According to VASP (PBEsol with hybrid band edges), GaAs, doped with 10^17.6 cm⁻³ Mg, grown at 720 °C with anion share 0.5 and 10^−1 bar of hydrogen, annealed at 550 °C has a decimal logarithm of the hole number density per cubic centimetre of 17.55, a thermal ionisation energy of the acceptor of 0.0203 eV, a log10 of the compensating charge concentration in cm⁻³ of 13.56 and a μ − μ_sat of -0.311 eV.
At the DFT (r2SCAN) level, orthorhombic Ba2Pd4SrY (Pmm2) shows a V/N of 27.7 Å³ per atom.
According to DFT (r2SCAN), hexagonal Ga3Ti3V2 (P63/mcm) has a ρ_calc of 6.10 g cm⁻³, an energy relative to competing phases of -12 meV atom⁻¹, a cohesive energy per atom of 4.44 eV/atom and a DOS(EF) of 0.36 per eV per atom.
At the DFT code (r2SCAN) level, B-doped diamond (C) with a dopant concentration of 10^19.7 cm⁻³, annealed at 700 °C after growth at 1700 °C and a hydrogen pressure of 10^−1 bar (remark: hydrogen from H2 or its compound with the anion, whichever gives it the lower chemical potential) shows a decimal logarithm of the hole number density per cubic centimetre of 18.85 and a μ − μ_sat of -0.534 eV.
According to DFT-PBEsol, the −1% strained Si-terminated 3C-SiC(111) surface functionalized with ⅔ CN and ⅓ As has a ΔE_graft of 0.537 eV per site.
According to hybrid DFT (HSE06), orthorhombic AgLi3Te2 (Ibam) has a theoretical band-gap energy of 2.73 eV.
At the DFT code (r2SCAN) level, Na-doped SnSe (10^18.64 cm⁻³) grown at 200 °C with an anion share of 1 (remark: an upper limit) shows a log10 of the compensating charge concentration in cm⁻³ of 12.
According to DFT (r2SCAN), tetragonal Co2InZr2 (P4/mbm) has a largest atom-resolved magnetic moment of 1.40 μ_B, a magnetisation μ0M of 0.00 T, an unsigned degree of spin polarisation at EF of 0.0 % and an energy of the lowest non-ferromagnetic order relative to the ferromagnetic state of -32 meV per magnetic atom.
At the DFT code (r2SCAN, Freysoldt) level, three-coordinated vacancy in HfO2 (Δμ(O) = −4.5 eV) shows an energy depth of the first captured electron of 1.84 eV, a relaxation energy of the first added electron of 1.11 eV, a U value of the defect of 0.561 eV and a binding energy Eb of 0.000 eV.
According to our DFT code (LDA), ⅔ H + ⅓ I on Si(111) at +3% strain (remark: counted from the hydrogen-terminated face) has a change in surface stress of 0.137 N/m.
At the DFT (r2SCAN) level, tetragonal As4MgSc2Zr (I4/mmm) shows a ΔEf of -1.28 eV/atom.
According to DFT (r2SCAN), chalcopyrite N2NaP (I-42d) has a ΔEf of -0.80 eV/atom.
At the r2SCAN+D4 level, orthorhombic MoO12Te3Y2 (Pnma) shows a V/N of 14.0 Å³ per atom. In the lab, it shows a volume of 13.95 Å³/atom (298 K, diffraction).
According to DFT (r2SCAN), rhombohedral N2SrTa (R-3m) has a ρ_calc of 9.35 g cm⁻³, a cohesive energy per atom of 6.05 eV/atom and a DOS(EF) of 0.337 per eV per atom.
At the DFT (r2SCAN) level, trigonal F6NaRbTh (P-3) shows a V/N of 15.8 Å³ per atom.
At the DFT-PBE level, tetragonal SeTa2 (P4/nmm) shows a net magnetization of 0.00 μ_B/atom.